Computed values

DFT-LDA run on anti-CdI2-type Ti2O (P-3m1) (remark: doubtful: it includes the strain energy of another functional's geometry) finished: E_form = -2.08 eV per atom
DFT (PBEsol) run on orthorhombic AgBiO₂ (Pmc2₁) (remark: doubtful: it includes the strain energy of another functional's geometry) finished: E_form = -0.66 eV per atom
MACE-MPA-0+D3(BJ) (machine-learned potential) run on brizziite (sodium metaantimonate) finished: E_form = -1.89 eV per atom
DFT (r2SCAN) run on hexagonal tripotassium phosphide (P6₃/mmc) (remark: doubtful: it includes the strain energy of another functional's geometry) finished: E_form = -0.34 eV per atom
DFT-LDA run on orthorhombic NbCoCu (Imma) (remark: doubtful: it includes the strain energy of another functional's geometry) finished: E_form = -0.03 eV per atom
DFT (PBE) run on tetragonal CaCu₂O₂ (I4₁/amd) finished: E_form = -1.40 eV per atom
DFT (PBE) run on ZrTiN2I2 (Pmm2) (remark: doubtful: it includes the strain energy of another functional's geometry) finished: E_form = -1.33 eV per atom
PET-MAD-S 1.6 (machine-learned potential) run on CuSe (Pmmn) (remark: doubtful: it includes the strain energy of another functional's geometry) finished: E_form = -0.06 eV per atom [observed: CuSe (P63/mmc): formation enthalpy = -39.6 kJ/mol (at 298 K, by calorimetry)]
DFT (PBE) run on monoclinic ordered LuTa₀.₅Nb₀.₅O₄ (P2) (remark: doubtful) finished: E_form = -3.16 eV per atom
DFT-LDA run on ordered Sn₀.₅Ge₀.₅BiSbSe₄, isolated sheet finished: E_form = -0.23 eV per atom
DFT (r2SCAN) run on orthorhombic PtPdSi₂ (Pmc2₁) finished: E_form = -0.60 eV per atom
DFT (PBEsol) run on rammelsbergite (NiAs2) (Pnnm) finished: E_form = -0.30 eV per atom
PW91 run on rhombohedral CsKZnS₂O₆ (R3m) finished: E_form = -1.59 eV per atom
DFT (PBE) run on BaPbSO5 (Cm) finished: E_form = -1.89 eV per atom
DFT (r2SCAN) run on cubic Si₄Ge₃C (P4̄3m) (remark: doubtful: it includes the strain energy of another functional's geometry) finished: E_form = 0.22 eV per atom
DFT (r2SCAN) run on monoclinic ordered Cd₀.₅Zn₀.₃₇₅Hg₀.₁₂₅Se (Cm) (remark: doubtful: it includes the strain energy of another functional's geometry) finished: E_form = -0.71 eV per atom
DFT (r2SCAN) run on orthorhombic zinc orthosilicate (Pbam) finished: E_form = -2.09 eV per atom [observed: Zn2SiO4 (willemite, R-3): formation enthalpy = -1636.5 kJ/mol (298 K)]
PET-OMat-S (machine-learned potential) run on ordered SnPtS₂Te₁.₅Se₀.₅, isolated sheet finished: E_form = -0.27 eV per atom
PBE+D3(BJ) run on rhombohedral BiSbSTe₂ (R3m), isolated sheet, 1 layer finished: E_form = -0.19 eV per atom
DFT (PBE) run on monoclinic TaWSe₄ (Cm), isolated sheet, 1 layer (remark: doubtful: it includes the strain energy of another functional's geometry) finished: E_form = -0.67 eV per atom
SevenNet-l3i5 (machine-learned potential) run on Al3As2Sb (Imm2) finished: E_form = -0.36 eV per atom
PET-OMat-S (machine-learned potential) run on trigonal AlWCN (P3m1) finished: E_form = -0.26 eV per atom
DFT (PBE) run on hexagonal WSn₂ (P6₂22) finished: E_form = 0.54 eV per atom
PET-OMat-S (machine-learned potential) run on In2Sb2Te5Se, sheet finished: E_form = -0.22 eV per atom
DFT (PBEsol) run on Ta3NbCr2N6 (P3) finished: E_form = -1.03 eV per atom
SevenNet-0+D3(BJ) (machine-learned potential) run on Sr4ZrTi3O12 (Im-3m) finished: E_form = -3.27 eV per atom
DFT (PBEsol) run on cubic ordered Sn₀.₁₂₅Si₀.₃₇₅Ge₀.₅ (P4̄3m) finished: E_form = 0.06 eV per atom
MACE-MPA-0 (machine-learned potential) run on orthorhombic HfZr₃NbN₅ (Imm2) finished: E_form = -1.62 eV per atom
DFT (PBE) run on cubic Fe₄AlGeO₈ (F4̄3m) (remark: doubtful: it includes the strain energy of another functional's geometry) finished: E_form = -1.53 eV per atom
PET-MAD-S 1.6+D3(BJ) (machine-learned potential) run on HfZrPt2Se8 (C2/m) finished: E_form = -0.91 eV per atom
PBEsol+D3 run on monoclinic ordered Ge₁.₅Sn₁.₅N₄ (Pm) finished: E_form = -0.03 eV per atom
DFT (PBEsol) run on orthorhombic RbBaI₃ (Pnma) finished: E_form = -1.89 eV per atom